Simulation summary

Calculations on a Si_N center in nitratine (nitrate of soda) [R-3c] (25% Si) with LAK yield a calculated largest spacing between adjacent energy levels near the Fermi level of 2.936 eV and a calculated gap between the highest occupied and lowest unoccupied levels of 0.000 eV. Calculations on a neutral Na vacancy in P2-NaCoO2 [P63/mmc] (32-atom cell) with TPSS yield a calculated largest spacing between adjacent energy levels near the Fermi level of 1.045 eV and a calculated gap between the highest occupied and lowest unoccupied levels of 0.000 eV. With HSE06@PBE, we obtain for a Mg_Zn× center in cubic MgZn3O4 [P-43m] (32-atom cell) a calculated largest spacing between adjacent energy levels near the Fermi level of 3.114 eV and a calculated gap between the highest occupied and lowest unoccupied levels of 3.114 eV. As measured, Mg0.25Zn0.75O (alloy, wurtzite, P63mc) has a band gap of 3.8 eV (film, 300 K, optical absorption). With r2SCAN, we obtain for a v_Hf× center (site 2 of 2) in orthorhombic Hf3ZrO8 [Amm2] (24-atom cell) a calculated largest spacing between adjacent energy levels near the Fermi level of 3.259 eV and a calculated gap between the highest occupied and lowest unoccupied levels of 0.767 eV.